Calculations on palladium monosilicide in #216 (at 12 GPa) with MACE-MPA-0 (machine-learned potential) yield an average volume per atom of 18.2 Å^3/atom. When PdSi (Pnma) at ambient pressure is measured, the volume is 14.65 Å³/atom (diffraction). Calculations on TiWSi4 in Amm2 (-2.4% biaxial strain in the (001) plane) with PBEsol yield an average volume per atom of 13.5 Å^3/atom.